| crystal | symmetry | system | theory | remark | result | measured |
|---|---|---|---|---|---|---|
| Lu2 Nb1 O16 Si4 Ta1 | P-4m2, no. 115 | - | r2SCAN+rVV10 | doubtful: it includes the strain energy of another functional's geometry | mixing energy relative to LuSi2NbO8 and LuSi2TaO8 in the I-4m2 structure -0.001 meV/atom | - |
| Heusler TiCo2Sn | Fm-3m | Zn substituting for Co, 1 in 16 | DFT (PBEsol) | - | DOS near EF (about ±0.4 eV) 0.531 states/eV per atom; spin polarisation in the vicinity of the Fermi level 3.34 %; net μ_spin per cell 14.84 Bohr magnetons; largest on-site spin moment 1.072 Bohr magnetons | - |
| Hg1 S1 Se1 Zn1 (11-20) surface | P3m1, no. 156 | 4.0 Å film | PET-OMAD-S (machine-learned potential) | - | surface energy γ 0.17 J m⁻² | - |
| tetragonal PbTiO3 | - | - | DFT (PBEsol) | - | cell parameter a 3.862 Å | a = 3.898, c = 4.151 Å (macedonite) |
| L10 NiFe | P4/mmm | (110) surface, 5.2 Å film | r2SCAN meta-GGA | - | vacuum work function 4.65 eV | - |
| C3 Hf2 Ti1 | I4/mmm, no. 139 | - | optB86b-vdW | - | DOS near EF (about ±0.4 eV) 0.152 states/eV per atom | - |
| Ge1 Pt2 Si1 (010) surface | P21/m, no. 11 | 7.4 Å film | DFT (PBE) | - | surface energy γ 1.22 J m⁻² | - |
| Ba1 O6 Sr1 Ti1 Zr1 | Pmmm, no. 47 | - | DFT (PBE) | - | bulk modulus B 158 GPa | - |
| Al5 Ga1 N6 | Cm, no. 8 | neutral Al interstitial (Al_i), 36-atom cell, from the pure elements | SevenNet-l3i5 (machine-learned potential) | - | defect formation energy 7.39 eV | - |
| rhombohedral perovskite BiAlO3 | - | - | PBE0 | - | calculated minimum direct band gap 4.977 eV | - |
| Mg1 O3 Zn2 (010) surface | Imm2, no. 44 | 9.8 Å film | DFT (PBE) | - | average distance from each atom to its closest neighbor 1.944 Å; extent of the slab's atomic coordinates along the surface normal 8.081 Å; minimum interatomic distance 1.872 Å | - |
| O5 Ta2 | Cmmm, no. 65 | - | DFT (PBE) | - | cell parameter a 3.876 Å; b-axis length 13.14 Å; unit cell dimension c 3.894 Å; mass density 7.401 g/cm³; average distance from each atom to its closest neighbor 1.951 Å; minimum interatomic distance 1.917 Å | O5 Ta2 (phase not stated): density 8.2 g/cm³ (given as specific gravity) |
| Mn1 Se1 | C2/m, no. 12 | Cl atom occupying a Se lattice site (Cl_Se), under +2% of biaxial strain in the (11-20) plane, 1 in 18 | HSE06 hybrid DFT | doubtful | net μ_spin per cell 0.500 Bohr magnetons; largest on-site spin moment 4.436 Bohr magnetons | - |
| CoCu2 | C2/m | - | PET-OMat-S (machine-learned potential) | - | minimum optical phonon frequency ω_min at the Γ point (imaginary modes negative) 120.6 cm⁻¹ | - |
| AlIn3P2As2 | Pm | - | DFT (PBE) | - | volume 26.4 Å3/atom | - |
| Bi1 Sb1 Se1 Te2 | - | isolated sheet | vdW-DF2 | - | electron band mass 0.10 m₀ | - |
| CoPd | - | (001) film, about 9 Å thick ({311} on the underlying cubic axes), with Ir for the outermost Pd | DFT (PBEsol) | - | total magnetic moment per atom 1.08 μ_B/atom | - |
| CoNiAl2 | Pmma | (100) surface, 6.1 Å film | DFT (PBEsol) | - | average distance from each atom to its closest neighbor 2.414 Å; extent of the slab's atomic coordinates along the surface normal 4.319 Å; minimum interatomic distance 2.374 Å | - |
| F1 Li4 N1 (001) surface | I41/a, no. 88 | 9.8 Å film | HSE06 hybrid DFT | - | ionization energy 2.98 eV | - |
| Br1 C2 I1 Y2 | Cm, no. 8 | isolated sheet, 2 layers | PBE+D3(BJ) | - | average distance from each atom to its closest neighbor 2.208 Å; thickness between the outermost atoms 16.93 Å; mean interlayer distance 10.11 Å | - |
| Se7 Te1 W4 | Cm, no. 8 | neutral W vacancy (V_W) (site 1 of 4), 24-atom cell | PBE+D3(BJ) | - | average outward breathing displacement of the defect's nearest neighbours -0.013 Å; maximum displacement of a host atom from its unrelaxed position 0.505 Å | - |
| Se3 Zr1 | P21/m, no. 11 | isolated sheet, 1 layer | PBE+D3(BJ) | - | ionization energy 5.19 eV | - |
| tetra-auricupride (AuCu) | - | (110) surface plane, 8.0 Å film | DFT (PBEsol) | doubtful | DOS near EF (about ±0.2 eV) 0.218 states/eV per atom | - |
| α-MgH2 (001) surface | P42/mnm, no. 136 | 13.5 Å film | HSE06 hybrid DFT | - | calculated band gap 4.42 eV | - |
| N4 Sc3 Ti1 | Pm-3m, no. 221 | neutral N vacancy (V_N) (next to 6 Sc), 32-atom cell | DFT (PBE) | - | average outward breathing displacement of the defect's nearest neighbours 0.064 Å; maximum displacement of a host atom from its unrelaxed position 0.064 Å | - |
| Al4GeO8 | C2/m | (001) surface, 22.7 Å film | vdW-DF-cx | - | ionization energy 6.71 eV | - |
| Mn1 Rb1 Sb1 | P4/nmm, no. 129 | under -1.5% of biaxial strain in the (001) plane (on the ordered crystal's own axes) | BLYP | - | largest on-site spin moment 3.780 Bohr magnetons | unstrained Mn1 Rb1 Sb1 (P4/nmm): ordered moment 4.22 μB (for Mn, at 9.9 K, by neutron diffraction) |
| Mg1 N2 Si1 (11-20) surface | R-3m, no. 166 | 5.7 Å film | PET-MAD-S 1.6 (machine-learned potential) | - | surface energy γ 1.87 J m⁻² | - |
| C1 Si7 | - | isolated sheet | DFT (PBEsol) | doubtful: the cell and its end members may not have kept one structure | mixing energy relative to isostructural C and Si sheets 164.5 meV/atom | - |
| P1 Ru1 Zr1 | P31m, no. 157 | Cu atom occupying a Ru lattice site (Cu_Ru), 1 in 9 | DFT (PBE) | - | energy of substitution 0.84 eV | - |
| Ru2 Ta1 Ti1 | P4/mmm, no. 123 | - | DFT (PBEsol) | - | minimum optical phonon frequency ω_min at the Γ point (imaginary modes negative) 128.0 cm⁻¹ | - |
| Al2 Ga1 | C2/c, no. 15 | neutral Al antisite on the Ga site (Al_Ga), 36-atom cell | r2SCAN meta-GGA | - | DOS near EF (about ±0.4 eV) 0.392 states/eV per atom | - |